Compound & Symmetry & Case & Method & Remark & Calculated band gap [eV] & measured \\
\hline
Tl2GeTe3 & P2_1/c, No. 14 & - & DFT-HSE06 & - & 0.64 & - \\
Mo8BS16Br3 & P-3, No. 147 & - & DFT-HSE06 & - & 1.54 & - \\
CuPd2O3 & Cccm & - & DFT-HSE06 & - & 2.29 & - \\
YIr(BO3)2 & R-3, No. 148 & - & DFT-HSE06 & - & 3.84 & - \\
Rb3ScTe3 & C2/m, No. 12 & - & DFT-HSE06 & - & 2.72 & - \\
Ra3La(BO3)3 & R-3, No. 148 & - & DFT-HSE06 & - & 5.68 & - \\
Sc8MgRu12Sn3 & I4/mmm, No. 139 & - & DFT-r2SCAN & - & 0.00 & - \\
MgZrAlB6 & Pbam, No. 55 & - & DFT-r2SCAN & - & 0.00 & - \\
Sn2GeTe3 & Pnma, No. 62 & - & DFT-HSE06 & - & 0.77 & - \\
CaCd3O4 & Pm-3m, No. 221 & - & DFT-HSE06 & - & 1.26 & - \\
RbCoMn2O6 & P-31m, No. 162 & - & r²SCAN+U & - & 2.55 & - \\
SrGeAs2 & I-42d, No. 122 & - & HSE06+D3 & - & 0.59 & - \\
RbCu3Sc2Te5 & Cmcm, No. 63 & - & DFT-HSE06 & - & 1.07 & - \\
GeSe2 & P4_2/nmc, No. 137 & - & HSEsol & - & 1.07 & GeSe2 (amorphous): optical gap = 2.1 eV (298 K) \\
LaOSe & I4_1/acd, No. 142 & - & DFT-HSE06 & - & 1.40 & - \\
CsSi8H & P2_1/m, No. 11 & - & HSEsol & - & 0.80 & - \\
Cs3WO3N & P2_12_12_1, No. 19 & - & DFT-HSE06 & - & 4.34 & - \\
MgBe3GeN4 & P3m1 & start: r²SCAN & GW (G₀W₀@r²SCAN) & - & 3.23 & - \\
As2SeS2 & Pmn2_1, No. 31 & - & DD-r²SCANH with spin-orbit coupling & - & 3.02 & As2SeS2 (amorphous): optical gap = 2.1 eV \\
HfP2O7 & P2_1/c, No. 14 & - & DFT-HSE06 & - & 7.31 & - \\
Se & P2/c, No. 13 & - & DFT-r2SCAN & - & 1.20 & Se (hexagonal, P3121): band gap = 1.74 eV (300 K, direct) \\
CuCdAl3Sb2Te3 & Imm2, No. 44 & - & DFT-HSE06 & - & 0.97 & - \\
CuGa2AsS2 & I-4m2, No. 119 & - & DFT-r2SCAN & - & 0.40 & - \\
CaYIr4 & P6_3mc, No. 186 & - & DFT-r2SCAN & - & 0.00 & - \\
NaCl-type BaO & - & - & DD-r²SCANH with spin-orbit coupling & - & 4.29 & band gap = 3.98 eV (NaCl structure, 2 K, direct, at X) \\
NF3 & R3m, No. 160 & - & HSE06+D3 & - & 9.24 & - \\
La3BiO7 & Cmcm, No. 63 & - & DFT-r2SCAN & - & 1.91 & - \\
CsSnBi & C222_1, No. 20 & - & DFT-HSE06 & - & 1.62 & - \\
Zn3WN4 & P-43m, No. 215 & - & DFT-HSE06 & - & 3.14 & Zn3WN4 (Pmn21): band gap = 4.0 eV (powder, diffuse reflectance) \\
CaGa2P2 & P63/mmc & - & DFT-HSE06 & - & 0.80 & - \\
tetragonal PdO & - & - & DFT-HSE06 & - & 0.97 & band gap = 1.0 eV \\
Nd3Ni2TaO9 & P21/c & - & r²SCAN+U & 4f levels left out & 3.82 & - \\